compound, symmetry, case, method, result, experimental value
MnGa(AsO4)2, C2, -, HSE, Young's modulus E from the HSE06 hybrid functional 50 GPa; modulus of rigidity (G) 22.6 GPa; K_HSE06 21 GPa; ν_poly 0.099, -
LaFe4Si2, P4/nmm, -, r²SCAN, density ρ 6.50 g/cm3; ΔE vs. competing phases 86 meV atom⁻¹; E_coh per atom 4.87 eV atom⁻¹; DOS(EF) 0.43 per eV per atom, -
ScIr3B, Pm-3m, -, r²SCAN, bulk elastic modulus 257 GPa, -
ScZr2NbFe8, P3m1, (20-21) surface plane, r²SCAN+rVV10, surface energy γ 2.69 J/m^2, -
SrB2O3(OH)2, P2_1, -, optB86b-vdW, cell volume per atom 8.8 Å³/atom, -
LiMn4O8, Cm, -, r²SCAN+U, theoretical minimum direct band gap 1.07 eV, -
VPdSi, Pnma, (100) surface plane, r²SCAN, surface energy γ 2.10 J/m^2, -
CrVO4, Pmn2_1, -, r²SCAN+U, theoretical minimum direct band gap 0.77 eV, -
perovskite CaPbO3, -, -, r²SCAN, total magnetic moment per atom 0.00 Bohr magnetons per atom, -
Ta5C3, R-3m, -, r²SCAN, cell volume per atom 13.2 Å³/atom, -
TcAu2Tl5, P-1, -, r²SCAN, density ρ 12.03 g/cm3; ΔE vs. competing phases 47 meV atom⁻¹; E_coh per atom 2.94 eV atom⁻¹; DOS(EF) 0.44 per eV per atom, -
Cu2Co2Pd12S7, P-43m, "double counting: fixed, bands: pbesol, kelvin: 600", PBEsol+DMFT at 600 K with a fixed double counting, relative DMFT spectral weight of the magnetic ions at the poorer gap edge (taken as 0 for no gap or a gap set by a wide band) 0.00 %, -
TiNb, Pm-3m, -, r²SCAN, density ρ 6.60 g/cm3; E_coh per atom 5.47 eV atom⁻¹; DOS(EF) 1.33 per eV per atom, -
BaZnTi2N4, P4/nmm, -, r²SCAN+rVV10, density ρ 5.32 g/cm3; ΔE vs. competing phases 30 meV atom⁻¹; E_coh per atom 5.44 eV atom⁻¹, -
CoF2, Pbcn, -, r²SCAN+rVV10, cell volume per atom 11.3 Å³/atom, CoF2 (P42/mnm): volume = 11.68 Å³/atom (diffraction)
La4Sb3As, Pm-3m, -, r²SCAN+rVV10, bulk elastic modulus 60 GPa, -